{"formula": "Cu5In", "sg": "C2/m, No. 12", "xc": "PET-OMat-S (machine-learned potential)", "volume [A^3/atom]": 13.5}
{"formula": "Ca2Zn4AlGa3", "sg": "C222, No. 21", "xc": "PBEsol", "Ga–neighbour distance averaged over the 8 closest atoms [Å]": 2.722}
{"formula": "MgMnAu3Sn", "sg": "R3m, No. 160", "xc": "HSE06", "remark": "not the ground state", "volume [A^3/atom]": 19.8}
{"formula": "Be2Hg4TeSe5", "sg": "Cm, No. 8", "case": "(001)-plane biaxial strain: -1.5%", "xc": "PET-OMAD-S+D3(BJ) (machine-learned potential)", "volume [A^3/atom]": 23.6}
{"formula": "Sc2ZnPd", "sg": "Fm-3m", "xc": "HSE06", "volume [A^3/atom]": 18.4}
{"formula": "MgInAlTe4", "sg": "I-4, No. 82", "xc": "r2SCAN", "lowest zone-center optical phonon frequency (negative if imaginary) [1/cm]": 54.13}
{"formula": "RbNa2H3", "sg": "Immm", "case": "-0.75% uniaxial strain along [001]", "xc": "mBEEF", "theoretical band gap Eg [eV]": 3.92}
{"formula": "LaPdGaZn", "sg": "R3m, No. 160", "xc": "r2SCAN", "mass density [g cm⁻³]": 7.451, "mean distance to the closest neighbouring atom [Å]": 2.715, "lattice parameter a [Å]": 4.316, "lattice parameter c [Å]": 15.77, "average nearest-neighbor distance at the 6-coordinate Zn site [Å]": 2.667}
{"formula": "HfTaPt10", "sg": "C2/m, No. 12", "case": "(001)-plane biaxial strain: -3%", "xc": "PBEsol", "electronic density of states near the Fermi level (within about 0.4 eV) [states/eV per atom]": 0.715, "direction-averaged in-plane stress σip (positive for tension) [GPa]": -11.26}
{"formula": "Y3CuSnS7", "sg": "P6_3, No. 173", "xc": "PET-MAD-S 1.6 (machine-learned potential)", "E_f [eV/atom]": -1.70}
{"formula": "TaPdGe", "sg": "P63mc", "xc": "HSE06", "theoretical band gap Eg [eV]": 0.00}
{"formula": "CsKCd2AsP", "sg": "C2/m, No. 12", "xc": "TM", "remark": "doubtful: it includes the strain energy of another functional's geometry", "energy relative to the composition-weighted average of CsKCd2P2 and CsKCd2As2 in their P-3m1 forms [meV atom⁻¹]": 1.291}
{"formula": "Ba2Mn2FeCoP4", "sg": "C222, No. 21", "case": "under 6 GPa", "xc": "r2SCAN", "remark": "without LO-TO splitting", "top zone-centre optical mode [1/cm]": 455}
{"formula": "MgCdHg2Te4", "sg": "P-42m, No. 111", "xc": "PBEsol", "G_Hill [GPa]": 13.30, "Hill Young's modulus EH [GPa]": 35.92, "maximum zone-centre vibrational frequency of the computational cell [1/cm]": 244.0, "energy relative to the composition-weighted average of MgCd3Te4 and MgHg3Te4 in their P-43m forms [meV atom⁻¹]": 1.603, "Poisson's ratio (Voigt–Reuss–Hill average)": 0.351, "polycrystalline longitudinal sound velocity [km s⁻¹]": 3.011}
{"formula": "Ca2RhAgGa", "sg": "Imm2, No. 44", "xc": "HISS", "electronic density of states near the Fermi level (within about 0.2 eV) [states/eV per atom]": 0.340}
{"formula": "BaCdOTe", "sg": "P6_3mc, No. 186", "xc": "PBEsol", "remark": "doubtful: two programs disagree under PBEsol", "orientationally averaged effective hole mass (harmonic average) [m₀]": 0.335}
{"formula": "H4NF", "sg": "P63mc", "case": "at 6 GPa", "xc": "LDA", "volume [A^3/atom]": 7.6, "experimental value": "H4NF (P63mc) at ambient pressure: volume = 10.17 Å³/atom (diffraction)"}
{"formula": "Mg2Cd3Se5", "sg": "I-4m2, No. 119", "case": "(001)-plane biaxial strain: +1%", "xc": "r2SCAN", "lowest zone-center optical phonon frequency (negative if imaginary) [1/cm]": 37.74, "average high-frequency dielectric constant": 5.428, "isotropically averaged refractive index n(λ → ∞)": 2.330}
{"formula": "LaSc2Ga3", "sg": "P4/mmm, No. 123", "case": "(001)-plane biaxial strain: -1.6%", "xc": "r2SCAN", "lattice parameter a [Å]": 3.413, "lattice parameter c [Å]": 10.70, "mass density [g cm⁻³]": 5.834, "mean distance to the closest neighbouring atom [Å]": 2.944, "shortest Ga nearest-neighbour distance [Å]": 2.880, "longest Ga bond length in the first coordination shell [Å]": 3.413}
{"formula": "Ba3HfTi2O9", "sg": "P-3m1, No. 164", "xc": "r2SCAN", "average high-frequency dielectric constant": 5.345, "isotropically averaged refractive index n(λ → ∞)": 2.312, "optical birefringence (extraordinary minus ordinary)": -0.007}
{"formula": "NbNi5", "sg": "F-43m, No. 216", "case": "under 6 GPa", "xc": "r2SCAN", "remark": "without LO-TO splitting", "top zone-centre optical mode [1/cm]": 474}
{"formula": "GeSi10C", "sg": "P3m1", "case": "+0.75% biaxial strain in the (11-20) plane", "xc": "r2SCAN", "remark": "without LO-TO splitting", "top zone-centre optical mode [1/cm]": 728}
{"formula": "NiCo2Cd3", "sg": "P4/mmm", "xc": "PET-OMat-S (machine-learned potential)", "G_Hill [GPa]": 25.74, "Hill Young's modulus EH [GPa]": 71.43, "elastic stiffness constant C11 [GPa]": 109.0, "elastic stiffness constant C12 [GPa]": 107.1, "elastic stiffness constant C13 [GPa]": 102.0, "elastic stiffness constant C33 [GPa]": 111.0}
{"formula": "Hf3C", "sg": "Immm, No. 71", "xc": "r2SCAN", "electronic density of states near the Fermi level (within about 0.2 eV) [states/eV per atom]": 0.732, "mean magnitude of the group velocity on the Fermi surface [10⁵ m/s]": 3.432}
{"formula": "Sr3P2", "sg": "P-3m1, No. 164", "xc": "WC", "theoretical minimum direct band gap [eV]": 1.088}
{"formula": "MgHg3S4", "sg": "P-43m, No. 215", "xc": "PET-MAD-S 1.6 (machine-learned potential)", "volume [A^3/atom]": 25.3}
{"formula": "Ba2CaB2Se5S", "sg": "P1, No. 1", "xc": "PBEsol", "E_f [eV/atom]": -1.19}
{"formula": "Ca2PdAu", "sg": "Fm-3m, No. 225", "case": "(110) in-plane biaxial strain of +1%, no out-of-plane cell relaxation", "xc": "r2SCAN", "electronic density of states near the Fermi level (within about 0.2 eV) [states/eV per atom]": 0.457, "mean magnitude of the group velocity on the Fermi surface [10⁵ m/s]": 7.047, "total energy per atom referenced to zero strain [meV atom⁻¹]": 1.855, "direction-averaged in-plane stress σip (positive for tension) [GPa]": 1.242}
{"formula": "Sr2Pt3Ge", "sg": "R-3m, No. 166", "xc": "HSE06", "E_f [eV/atom]": -0.89}
{"formula": "layered LiCrO2", "xc": "SOGGA11", "net magnetization [μ_B/atom]": 0.75}
{"formula": "NaGeP", "sg": "P6_3mc, No. 186", "xc": "PET-OMat-S (machine-learned potential)", "volume [A^3/atom]": 22.2}
{"formula": "GeSi4C5", "sg": "I-4, No. 82", "xc": "mBJ", "remark": "doubtful", "conduction-band effective mass [m₀]": 0.33}